CsBa2I5 (P2_1/c) by r2SCAN+rVV10 => average volume per atom 45 A^3/atom
verneite (Na2Ca3Al2F14) by r2SCAN0 => average volume per atom 12 A^3/atom [experimental value: volume = 12.85 Å³/atom (diffraction)]
LiPaO3 (Pnma) by r2SCAN => average volume per atom 11 A^3/atom
Bi2O3 (Pnma) by r2SCAN => average volume per atom 15 A^3/atom [experimental value: Bi2O3 (P-421c): volume = 16.88 Å³/atom (diffraction)]
Li2CoVO4 (Pc) by r2SCAN+rVV10 => average volume per atom 11 A^3/atom
La3Bi (Pm-3m) by PBE => average volume per atom 33 A^3/atom
LiPbAlF6 (P6322) by r2SCAN => average volume per atom 13 A^3/atom
Mn3FeCo8Si4 (Pm-3m) by r2SCAN => average volume per atom 11 A^3/atom
DyIr4Ge2 (P4_2/mnm) by PBE => average volume per atom 17 A^3/atom
VCrNi2Si2 (P2_1/m) by r2SCAN => average volume per atom 12 A^3/atom
NaBaPO4 (I-4) by PBE => average volume per atom 16 A^3/atom
TiTcSi (P4/nmm) by r2SCAN => average volume per atom 15 A^3/atom
CsLiSO4 (F-43m) by PBEsol => average volume per atom 17 A^3/atom [experimental value: CsLiSO4 (Pnma): volume = 16.25 Å³/atom (diffraction)]
ordered In0.5Ga0.5I (Pmma) by rev-vdW-DF2 => average volume per atom 35 A^3/atom
BiTeCl (Amm2) by r2SCAN+D4 => average volume per atom 39 A^3/atom
Ba2CdWO6 (C2/m) by HSE06 => average volume per atom 15 A^3/atom